| Crystal | Symmetry | System | Functional | Result | experimental value |
|---|---|---|---|---|---|
| Rb2KVF7 | P4/mbm, No. 127 | - | PBE+U | cell parameter a 8.274 Å; lattice constant c 5.924 Å | - |
| WC-type molybdenum mononitride | - | +0.8% biaxial strain in the (0001) plane | DFT-r2SCAN | cell parameter a 2.885 Å; lattice constant c 2.827 Å; volumetric mass density 8.965 g cm⁻³; mean nearest-neighbour (NN) spacing 2.184 Å; shortest N–X distance (X in the first shell) 2.184 Å; longest N bond length in the first coordination shell 2.184 Å | unstrained MoN (Bh, P-6m2): a = 2.87, c = 2.81 Å; unstrained MoN (phase not stated): density = 9180 kg/m³ |
| Ca2LaFeO6 | R-3, No. 148 | - | DFT-PBE | cell parameter a 5.870 Å; lattice constant c 13.59 Å; volumetric mass density 4.556 g cm⁻³; mean nearest-neighbour (NN) spacing 2.035 Å; shortest Fe–X distance (X in the first shell) 1.889 Å; longest Fe bond length in the first coordination shell 1.889 Å | - |
| LiAgNi2O4 | P2/m, No. 10 | - | DFT-PBE | cell parameter a 5.250 Å; unit-cell edge length b 2.936 Å; lattice constant c 5.353 Å; volumetric mass density 6.157 g cm⁻³; mean nearest-neighbour (NN) spacing 2.010 Å; ∠(a, c) of the conventional cell 104.5 degrees | - |
| Al2AsPO8 | I-4, No. 82 | +1.2% biaxial strain in the (001) plane | DFT-PBEsol | cell parameter a 7.270 Å; lattice constant c 14.88 Å; volumetric mass density 2.431 g cm⁻³; mean nearest-neighbour (NN) spacing 1.636 Å; shortest P–X distance (X in the first shell) 1.534 Å; longest P bond length in the first coordination shell 1.535 Å | - |
| Ni8GeSi7 | Pm, No. 6 | +2% biaxial strain in the (100) plane | DFT-PBEsol | cell parameter a 5.452 Å; unit-cell edge length b 3.396 Å; lattice constant c 10.55 Å; volumetric mass density 6.280 g cm⁻³; mean nearest-neighbour (NN) spacing 2.288 Å; shortest Ge–X distance (X in the first shell) 2.340 Å | - |
| AgAuTe | Fddd, No. 70 | - | DFT-PBEsol | cell parameter a 10.00 Å; unit-cell edge length b 10.93 Å; lattice constant c 11.16 Å; volumetric mass density 9.411 g cm⁻³; mean nearest-neighbour (NN) spacing 2.660 Å | - |
| 4H-zinc monosulfide | - | - | DFT-r2SCAN | cell parameter a 3.810 Å; lattice constant c 12.47 Å; volumetric mass density 4.130 g cm⁻³; mean nearest-neighbour (NN) spacing 2.334 Å | a = 3.81, c = 12.46 Å (4H); ZnS (phase not stated): density = 4.1 g/cm³ (Ag-activated, small amount) |
| TiNiCuAl | P4mm, No. 99 | - | DFT-PBE | cell parameter a 2.865 Å; lattice constant c 6.529 Å; volumetric mass density 6.107 g cm⁻³; mean nearest-neighbour (NN) spacing 2.543 Å | - |
| CdSn2Zn3O6 | Pmm2, No. 25 | - | PBE+D3(BJ) | cell parameter a 3.558 Å; unit-cell edge length b 12.20 Å; lattice constant c 4.349 Å; volumetric mass density 5.646 g cm⁻³; mean nearest-neighbour (NN) spacing 2.033 Å; shortest Zn–X distance (X in the first shell) 1.950 Å | - |
| MoSSe | - | 2D sheet | DFT-PBEsol | cell parameter a 3.204 Å; unit-cell edge length b 5.541 Å; mean nearest-neighbour (NN) spacing 2.429 Å; height difference Δz between the highest and lowest atoms 3.361 Å | - |
| VGe3 | Pm-3n | - | DFT-PBEsol | cell parameter a 5.009 Å; volumetric mass density 7.106 g cm⁻³; mean nearest-neighbour (NN) spacing 2.578 Å | - |
| W4S3Se4Te | P3m1 | - | r²SCAN+D3(BJ) | cell parameter a 3.274 Å; lattice constant c 25.95 Å; volumetric mass density 8.787 g cm⁻³; mean nearest-neighbour (NN) spacing 2.498 Å | - |
| MoSeTe | P3m1, No. 156 | - | rev-vdW-DF2 | cell parameter a 3.418 Å; lattice constant c 27.07 Å; volumetric mass density 7.335 g cm⁻³; mean nearest-neighbour (NN) spacing 2.611 Å; shortest Te–X distance (X in the first shell) 2.719 Å; longest Te bond length in the first coordination shell 2.722 Å | - |
| In2BiBr | Imm2, No. 44 | - | DFT-PBEsol | cell parameter a 4.030 Å; unit-cell edge length b 4.476 Å; lattice constant c 13.33 Å; volumetric mass density 7.162 g cm⁻³; mean nearest-neighbour (NN) spacing 2.948 Å; shortest Br–X distance (X in the first shell) 3.011 Å | - |
| VTaC2 | R-3m | - | DFT-PBE | cell parameter a 3.076 Å; lattice constant c 14.87 Å; volumetric mass density 10.46 g cm⁻³; mean nearest-neighbour (NN) spacing 2.149 Å; shortest Ta–X distance (X in the first shell) 2.201 Å; longest Ta bond length in the first coordination shell 2.201 Å | - |
| Pb2TiSnO6 | P4mm, No. 99 | - | DFT-PBEsol | cell parameter a 3.993 Å; lattice constant c 8.174 Å; volumetric mass density 8.627 g cm⁻³; mean nearest-neighbour (NN) spacing 2.080 Å | - |
| GeSiCSn | R3m, No. 160 | - | r²SCAN+rVV10 | cell parameter a 3.332 Å; lattice constant c 45.21 Å; volumetric mass density 5.305 g cm⁻³; mean nearest-neighbour (NN) spacing 2.135 Å | - |
| Hf3MoC4 | R-3m, No. 166 | - | DFT-PBEsol | cell parameter a 3.204 Å; lattice constant c 31.36 Å; volumetric mass density 12.14 g cm⁻³; mean nearest-neighbour (NN) spacing 2.255 Å; shortest Hf–X distance (X in the first shell) 2.283 Å; longest Hf bond length in the first coordination shell 2.287 Å | - |
| GeTaCSn | Pmm2, No. 25 | at 15 GPa | DFT-PBE | cell parameter a 3.076 Å; unit-cell edge length b 3.449 Å; lattice constant c 6.589 Å; volumetric mass density 9.130 g cm⁻³; mean nearest-neighbour (NN) spacing 2.192 Å; shortest Ta–X distance (X in the first shell) 2.025 Å | - |
| LuInGa2O6 | P-3m1, No. 164 | - | DFT-PBEsol | cell parameter a 3.372 Å; lattice constant c 11.82 Å; volumetric mass density 7.491 g cm⁻³; mean nearest-neighbour (NN) spacing 1.988 Å | - |
| ferric orthophosphate-II | - | spins ferromagnetic | DFT-r2SCAN | cell parameter a 5.242 Å; unit-cell edge length b 7.805 Å; lattice constant c 6.317 Å; volumetric mass density 3.876 g cm⁻³; mean nearest-neighbour (NN) spacing 1.596 Å | FePO4 (Cmcm): a = 5.231, b = 7.774, c = 6.333 Å (neutron powder diffraction, on the paper's own axes); FePO4 (FePO4-II (high-pressure phase), Cmcm): density = 3.84 g/cm³ |
| Ba2BiNbO6 | Amm2 | - | DFT-r2SCAN | cell parameter a 8.287 Å; unit-cell edge length b 6.344 Å; lattice constant c 6.434 Å; volumetric mass density 6.602 g cm⁻³; mean nearest-neighbour (NN) spacing 2.143 Å | - |
| CoAu2Ag | Pmm2 | +0.5% biaxial strain in the (001) plane | DFT-PBE | cell parameter a 2.797 Å; unit-cell edge length b 4.637 Å; lattice constant c 5.088 Å; volumetric mass density 14.11 g cm⁻³; mean nearest-neighbour (NN) spacing 2.797 Å; shortest Ag–X distance (X in the first shell) 2.797 Å | - |
| Mo2RhPt | Pmm2, No. 25 | -0.8% biaxial strain in the (100) plane | DFT-PBEsol | cell parameter a 2.800 Å; unit-cell edge length b 4.386 Å; lattice constant c 4.743 Å; volumetric mass density 13.96 g cm⁻³; mean nearest-neighbour (NN) spacing 2.710 Å; shortest Mo–X distance (X in the first shell) 2.704 Å | - |
| Al3PAs2 | P3m1, No. 156 | -1% uniaxial strain along [11-20] | DFT-PBE | cell parameter a 4.002 Å; lattice constant c 19.64 Å; volumetric mass density 3.213 g cm⁻³; mean nearest-neighbour (NN) spacing 2.428 Å; shortest Al–X distance (X in the first shell) 2.389 Å; longest Al bond length in the first coordination shell 2.480 Å | - |
| WMoCo6 | P-6m2 | at 10 GPa | DFT-PBE | cell parameter a 5.044 Å; lattice constant c 4.042 Å; volumetric mass density 11.81 g cm⁻³; mean nearest-neighbour (NN) spacing 2.466 Å; shortest W–X distance (X in the first shell) 2.518 Å; longest W bond length in the first coordination shell 2.522 Å | - |
| Cu2MnGaTe4 | I-4 | +1.6% biaxial strain in the (001) plane | DFT-PBEsol | cell parameter a 6.034 Å; lattice constant c 11.71 Å; volumetric mass density 5.937 g cm⁻³; mean nearest-neighbour (NN) spacing 2.562 Å; shortest Ga–X distance (X in the first shell) 2.648 Å; longest Ga bond length in the first coordination shell 2.648 Å | - |
| NbWSi4 | Amm2, No. 38 | - | DFT-PBE | cell parameter a 4.138 Å; unit-cell edge length b 3.292 Å; lattice constant c 12.76 Å; volumetric mass density 7.435 g cm⁻³; mean nearest-neighbour (NN) spacing 2.631 Å; shortest Nb–X distance (X in the first shell) 2.694 Å | - |
| NaCrSn2O6 | C2/c, No. 15 | - | PBE+U | cell parameter a 10.59 Å; unit-cell edge length b 9.390 Å; lattice constant c 5.253 Å; ∠(a, c) of the conventional cell 90.30 degrees | - |
| La4MnFe3Si4 | P-4m2, No. 115 | +3% biaxial strain in the (110) plane | DFT-PBEsol | cell parameter a 4.102 Å; lattice constant c 14.45 Å; volumetric mass density 6.088 g cm⁻³; mean nearest-neighbour (NN) spacing 2.559 Å; shortest Fe–X distance (X in the first shell) 2.325 Å; longest Fe bond length in the first coordination shell 2.342 Å | - |
| TaW3Mo2 | Amm2, No. 38 | - | DFT-r2SCAN | cell parameter a 3.186 Å; unit-cell edge length b 4.514 Å; lattice constant c 13.49 Å; volumetric mass density 15.82 g cm⁻³; mean nearest-neighbour (NN) spacing 2.738 Å; shortest W–X distance (X in the first shell) 2.725 Å | - |